DFT results

crystal, space group, theory, vibrationally corrected HSE06 volume V at T = 300 K [Å^3/atom], fraction of the positive contribution to thermal expansion canceled by modes with negative Grüneisen parameters at 300 K (HSE06) [%], experimental value
rock-salt CaO, Fm-3m, first-order quasi-harmonic phonons in HSE06 (with r²SCAN's k-mesh correction), 14.01, 0.00, volume = 13.91 Å³/atom (diffraction)